We ran DFT (PBEsol) on yttrium platinum bismuth (YPtBi) (#216) (+1% [111] uniaxial strain) and found that its computed bandgap energy is 0.0 eV.
We ran WC on GaAlBN3 (P3m1) (at 8 GPa) and found that its computed bandgap energy is 2.8 eV.
When the strontium zirconium titanium oxide Sr2ZrTiO6 (#99) is calculated with DFT (PBE), the computed bandgap energy is 1.9 eV.
We ran HSE06 hybrid DFT on ceria (cerium(IV) oxide) and found that its computed bandgap energy is 3.5 eV. Experimentally, it has a band gap of 3.2 eV (fluorite, single crystal, UV-visible absorption).
We ran MS2 on the barium lead tin oxide BaPbSn2O6 (#25) and found that its computed bandgap energy is 1.5 eV.
We ran DFT-LDA on KI (Fm-3m) (at 1.5 GPa) and found that its computed bandgap energy is 4.1 eV. In experiments on KI (Fm-3m) at ambient pressure, the optical gap is 5.8 eV (lowest absorption peak).
When a freestanding sheet of GeSSe (constrained to the TiSSe lattice) is calculated with r2SCAN meta-GGA, the computed bandgap energy is 0.0 eV.
We ran r2SCAN meta-GGA on the lead indium nitride Pb2InN (#63) and found that its computed bandgap energy is 0.0 eV.
We ran GW (G0W0 from PBEsol) on the indium gallium aluminum nitride InGa2Al3N6 (#8) (+1.5% [100] uniaxial strain) and found that its computed bandgap energy is 3.6 eV.
When Na2H2SbI (#6) is calculated with DFT (PBEsol), the computed bandgap energy is 0.4 eV.
When a freestanding sheet of germanium(II) sulfide (GeS) (biaxial strain ε∥ = +1.2%) is calculated with revPBE, the computed bandgap energy is 2.0 eV.
We ran DFT (PBEsol) on the Ni-Mn-Tl compound Ni2MnTl (#225) and found that its computed bandgap energy is 0.0 eV.